Calculated properties

Calculations on a (100)-oriented surface of MnFeGe$_{4}$ (No. 97) (5.9 Å film) with DFT-PBE (remark: doubtful) yield a spin polarisation near the Fermi level of -35.73 %. With DFT-PBE, we obtain for Mo$_{2}$Fe (No. 69) a spin polarisation near the Fermi level of 4.44 % and a largest spin moment on one atom of 2.207 μB. Calculations on Ce2Al2GeSi (Imm2) with DFT-PBE yield a spin polarisation near the Fermi level of 78.42 % and a largest spin moment on one atom of 0.789 μB. Calculations on the (11-20) surface of CoNi (R-3m) (4.9 Å film) with DFT-PBEsol (remark: doubtful) yield a spin polarisation near the Fermi level of -74.67 %. With DFT-PBEsol, we obtain for a thin (001)-oriented layer of CoPt (about 9 Å thick ({10-10} on the underlying hexagonal axes), with Si for the outermost Pt) a spin polarisation near the Fermi level of -45.66 %. Calculations on a (111)-oriented surface of α-Fe (4.0 Å film) with DFT-PBEsol yield a spin polarisation near the Fermi level of -8.41 % and a largest spin moment on one atom of 2.783 μB. With DFT-PBE, we obtain for a (110)-oriented surface of L10-ordered MnGa (11.5 Å film) (remark: doubtful) a spin polarisation near the Fermi level of -14.03 %. Calculations on a (110)-oriented surface of Fe$_{2}$Ni (No. 67) (4.6 Å film) with DFT-PBEsol (remark: doubtful) yield a spin polarisation near the Fermi level of -52.33 %. With DFT-PBEsol, we obtain for a (110)-oriented surface of Heusler Co$_{2}$NiGe (No. 225) (5.9 Å film) a spin polarisation near the Fermi level of -49.80 % and a largest spin moment on one atom of 1.049 μB. With DFT-PBEsol, we obtain for NbMoCo$_{4}$ (No. 216) (remark: doubtful: differences from other cells or methods may come from unequal k-meshes, smearings or other settings) a spin polarisation near the Fermi level of -8.71 % and a largest spin moment on one atom of 0.438 μB. With DFT-PBE, we obtain for Fe-site Mn (Mn$_{Fe}$) in CsCl-type FeRh (25% Mn) a spin polarisation near the Fermi level of -35.37 %, a net spin moment of the cell of 17.68 μB and a largest spin moment on one atom of 3.704 μB. Calculations on a thin (110)-oriented layer of NiFe (about 10 Å thick, with Mn for the outermost Fe) with DFT-PBE (remark: doubtful) yield a spin polarisation near the Fermi level of -42.05 %. With DFT-PBE, we obtain for L12 MnNi3 (Pm-3m) a spin polarisation near the Fermi level of 0.69 % and a largest spin moment on one atom of 3.241 μB. Experiment gives it an ordered moment of 3.15 μB (for Mn, atomically ordered alloy, approximate value). With DFT-PBE, we obtain for a (110)-oriented surface of CoAgAl$_{2}$ (No. 123) (4.1 Å film) (remark: doubtful) a spin polarisation near the Fermi level of -9.29 %. With revPBE, we obtain for a thin (111)-oriented layer of AlCu$_{3}$ (about 8 Å thick, with Fe for the outermost Al) a spin polarisation near the Fermi level of -38.47 % and a largest spin moment on one atom of 3.009 μB. Calculations on Zr-site Ta (Ta$_{Zr}$) in cubic CoZrF$_{6}$ (No. 225) (1 in 4) with DFT (r2SCAN) yield a spin polarisation near the Fermi level of -91.08 %, a net spin moment of the cell of 11 μB and a largest spin moment on one atom of 2.453 μB. With DFT-PBEsol, we obtain for HfCo$_{2}$ (No. 227) (remark: doubtful) a spin polarisation near the Fermi level of -30.25 %. Calculations on TiVS$_{4}$ (No. 10) with PBE+D3(BJ) (remark: doubtful) yield a spin polarisation near the Fermi level of 25.53 % and a largest spin moment on one atom of 0.426 μB. With DFT-PBE, we obtain for Ni (Fm-3m) a spin polarisation near the Fermi level of -68.30 % and a largest spin moment on one atom of 0.648 μB. When it is measured, the ordered moment is 0.62 μB (for Ni, neutron scattering). Calculations on a (110)-oriented surface of Mn$_{2}$GaAl (No. 47) (8.7 Å film) with DFT (r2SCAN) (remark: doubtful) yield a spin polarisation near the Fermi level of -24.15 %. Calculations on a (001)-oriented surface of Cu$_{2}$MnSn (No. 63) (4.3 Å film) with WC (remark: doubtful) yield a spin polarisation near the Fermi level of 9.79 %. Calculations on a thin (110)-oriented layer of Cu (about 10 Å thick, with Fe for the outermost Cu) with DFT-PBEsol yield a spin polarisation near the Fermi level of -56.21 % and a largest spin moment on one atom of 2.898 μB. Calculations on a neutral Ni vacancy in MnFeNi (P3m1) (27-atom cell) with DFT (r2SCAN) yield a spin polarisation near the Fermi level of -19.13 % and a largest spin moment on one atom of 2.834 μB. Calculations on a (11-20)-oriented surface of CuCrSe$_{2}$ (No. 160) (3.6 Å film) with DFT (LDA) (remark: doubtful) yield a spin polarisation near the Fermi level of 98.95 %. With DFT-PBE, we obtain for a free-standing 2D crystal of SbVSe$_{4}$ (No. 10) (1 layer) (remark: doubtful) a spin polarisation near the Fermi level of 36.78 %. With rev-vdW-DF2, we obtain for Te-site P (P$_{Te}$) (site 1 of 3) in MoVSeTe$_{3}$ (No. 156) (1 in 12) a spin polarisation near the Fermi level of -15.90 %, a net spin moment of the cell of 3.2 μB and a largest spin moment on one atom of 0.796 μB. Calculations on BaCoO$_{2}$ (No. 152) with DFT (LDA) yield a spin polarisation near the Fermi level of -60.75 % and a largest spin moment on one atom of 2.124 μB. With DFT-PBEsol, we obtain for the (110) surface of FeCoB (Fmmm) (3.6 Å film) a spin polarisation near the Fermi level of -47.71 % and a largest spin moment on one atom of 2.482 μB. With DFT (r2SCAN), we obtain for Si-site Sn (Sn$_{Si}$) in Heusler Co$_{2}$MnSi (No. 225) (1 in 8) (remark: doubtful: the average over energy may be far from the value at the Fermi level itself, and can even change the other way) a spin polarisation near the Fermi level of 87.00 %. Calculations on Heusler TiCo2Sn (Fm-3m) with DFT-PBE (remark: doubtful: the average over energy may be far from the value at the Fermi level itself, and can even change the other way) yield a spin polarisation near the Fermi level of 51.15 %. Calculations on NiO (No. 225) with DFT-PBE (remark: not the ground state) yield a spin polarisation near the Fermi level of -12.11 % and a largest spin moment on one atom of 1.450 μB. In the lab, NiO (Fm-3m) shows an ordered moment of 2 μB (for Ni, bulk). Calculations on a (100)-oriented surface of CeRuPO (No. 129) (4.0 Å film) with DFT-PBEsol yield a spin polarisation near the Fermi level of 32.54 % and a largest spin moment on one atom of 0.318 μB.